compound; space group; system; experimental value; theory; remark; result
InAsS; P21/m; Cd_In, 1/8 substitution; -; DFT (LDA); doubtful; ΔE_sub 0.37 eV
HfZr3CN3; P4mm; -; -; HISS; -; mean density of states in a window of roughly ±0.4 eV centred on EF 0.238 states/eV per atom
Hf5Si3 (hafnium silicide); P63/mcm; Ru_Si, 1/12 substitution; -; PET-OMat-S (machine-learned potential); -; ΔE_sub 1.15 eV
Sc-Rh-Ga compound Sc2RhGa8; Cmmm; -; -; DFT-r2SCAN; -; mean density of states in a window of roughly ±0.4 eV centred on EF 0.306 states/eV per atom
Nb4VC5 (niobium vanadium carbide); -; (110)-oriented film, ~9 Å thick ({321} of the parent cubic lattice), outermost Nb replaced by Cr; -; DFT-PBEsol; -; work function 4.45 eV
ordered Mg0.5Zn1.5La; P4/mmm; -; -; DFT (LDA); -; mean density of states in a window of roughly ±0.4 eV centred on EF 0.747 states/eV per atom
SiSbSe3; R-3; sheet, 1 layer; -; r2SCAN+D3(BJ)-ATM+SOC; -; energy of cleavage 0.23 J m-2
alpha-tungsten monoboride; I41/amd; (1 0 0) slab, 7.8 Å thick film; bulk WB (I41/amd): band gap 0 eV (a metal, no gap); DFT-PBEsol; -; computed energy band gap 0.00 eV
Ga3NAs2; Pmm2; -; -; DFT-r2SCAN; -; "a-axis length 3.743 angstrom; unit-cell parameter b 11.32 angstrom; unit-cell edge length c 5.213 angstrom"
ScHfSb (scandium hafnium antimonide); P4/nmm; Ge_Sb, 1/8 substitution; -; DFT-HSE06; -; mean density of states in a window of roughly ±0.4 eV centred on EF 0.576 states/eV per atom
Ba-Sr-Zn-Sn compound BaSrZn2Sn2; P-3m1; (11-20) slab, 4.6 Å thick film; -; optPBE-vdW; -; electron affinity 3.02 eV
Fe-Co-Al compound FeCo3Al2; P4/mmm; -; -; DFT-HSE06; -; "mean density of states in a window of roughly ±0.4 eV centred on EF 0.167 states/eV per atom; spin polarisation of the electronic states near the Fermi level 31.59 %; maximum spin magnetic moment on a single atom 3.236 μB"
LaYbSe3 (lanthanum ytterbium selenide); Cmcm; -; -; SOGGA; -; bulk elastic modulus 71 GPa
InNH5OF4; P-1; neutral H vacancy (site 2 of 5), 24-atom cell; -; DFT (LDA); -; "net μ_spin per cell 1 μB; maximum spin magnetic moment on a single atom 0.723 μB"
PtPd3; P-6m2; (11-20) surface, 4.1 Å film; -; optB88-vdW; -; work function 4.96 eV
SrPdAuSi2; I-4m2; Ge substituting for Si, 1 in 10; -; DFT-PBEsol; -; ΔE_sub 0.08 eV